DFT (r2SCAN) gives KB3CN2 in Amm2 a crystallographic density D_x of 2.03 g/cm^3 and a cohesive energy of 6.15 eV atom⁻¹.

hybrid DFT (HSE06) predicts that hexagonal Na3P in P63/mmc has a magnetic moment per atom of 0.00 μB per atom.

DFT (r2SCAN) gives Ti2FeNiSb2 in R3m a ΔH_f of -0.57 eV atom⁻¹.

r2SCAN, by a search for non-collinear orders predicts that Cu3Co3O8 in C2221 has a total magnetization from a noncollinear calculation of 0.01 μB per formula unit.

DFT (r2SCAN) predicts that KY(SO4)2 in P-3m1 has a mean atomic volume of 16.1 A^3/atom.

derived from a Pourbaix diagram (r2SCAN+U, with tabulated energies of ions and oxides) predicts that HgCo3O6 in C2/m has a highest energy above the Pourbaix hull per Co atom at pH 14 for potentials from 0.6 to 1.5 V of 0.88 eV.

DFT (r2SCAN) gives Ir2BeAl in Fm-3m a mean atomic volume of 12.2 A^3/atom.

PBEsol, harmonic predicts that trigonal yttrium oxide sulfide has a minimum PBEsol ω_opt at Γ (< 0 if imaginary) of 141 cm⁻¹, a highest Γ-point phonon frequency without LO-TO splitting (PBEsol) of 460 cm⁻¹, a lowest cell-doubling zone-boundary phonon frequency from PBEsol (imaginary frequencies given as negative) of 82 cm⁻¹, a GGA-PBEsol frequency of the leading phonon instability (negative, 0 if absent) of 0 cm⁻¹, a highest phonon frequency calculated with PBEsol of 559 cm⁻¹ and an average phonon frequency (PBEsol) of 287 cm⁻¹.

DFT (r2SCAN) gives U3SiN in Pm-3m a magnetic moment per atom of 0.00 μB per atom.

DFT (r2SCAN) predicts that Ba4Mg2Ta2O11 in I4/mmm (NSP calculation) has a mean atomic volume of 14.3 A^3/atom.

a learned potential, on a structure that the potential relaxed and DFT didn't predicts that MgNb2N4 in I-4 has a volume of the MLFF-optimized structure without DFT optimization of 15.30 A^3/atom, an energy of formation ΔE_f from a machine-learned interatomic potential at the geometry optimized with that potential rather than DFT of -0.711 eV atom⁻¹ and a machine-learned force field energy above the hull of competing phases (MLFF-optimised geometry, not optimised by DFT) of 335 meV atom⁻¹.

r2SCAN+rVV10 gives rubidium indium selenide in I-4m2 a crystallographic density D_x of 4.89 g/cm^3, a ΔE vs. competing phases of 33 meV atom⁻¹ and a cohesive energy of 3.30 eV atom⁻¹.

r2SCAN+rVV10 predicts that rubidium lead trichloride in P4/mbm has a crystallographic density D_x of 3.98 g/cm^3, a ΔE vs. competing phases of 47 meV atom⁻¹ and a cohesive energy of 3.35 eV atom⁻¹.

DFT-PBE gives zirconium oxide in P42/nmc a magnetic moment per atom of 0.00 μB per atom.

r2SCAN+U gives Cs2MgMnF6 in Fm-3m (remark: the magnetic order is undecided) a magnetic moment per atom of 0.00 μB per atom.

DFT (r2SCAN) predicts that CsCl-type YTl (NSP calculation) has a ΔH_f of -0.46 eV atom⁻¹.

r2SCAN+rVV10 predicts that chalcopyrite manganese silicon diphosphide has a crystallographic density D_x of 3.10 g/cm^3, a ΔE vs. competing phases of 2 meV atom⁻¹ and a cohesive energy of 4.22 eV atom⁻¹.

DFT (r2SCAN) predicts that K2CaP4O12 in I-4 has a mean atomic volume of 14.0 A^3/atom.

r2SCAN+rVV10 gives Tl2Hg2Se3S in P1 an incompressibility of 25 GPa, a modulus of rigidity (G) of 12 GPa and a Young's modulus of 30 GPa.

rev-vdW-DF2 gives C2HO2NS2 in P21/c a crystallographic density D_x of 1.98 g/cm^3.

r2SCAN+rVV10 predicts that dipotassium zinc diphosphate in P42/mnm has a mean atomic volume of 14.3 A^3/atom. Experiment gives it a volume of 14.56 Å³/atom (diffraction).

DFT-PBEsol predicts that Ti3RhN in Cmcm has a crystallographic density D_x of 6.61 g/cm^3 and a N(E_F) of 0.53 per eV per atom.

hybrid DFT (HSE06) predicts that Ra3SnO4(O2) in Pmmm has a mean atomic volume of 18.1 A^3/atom.

DFT (r2SCAN) gives EuTa3Se6 in P6322 a ΔH_f of -1.23 eV atom⁻¹.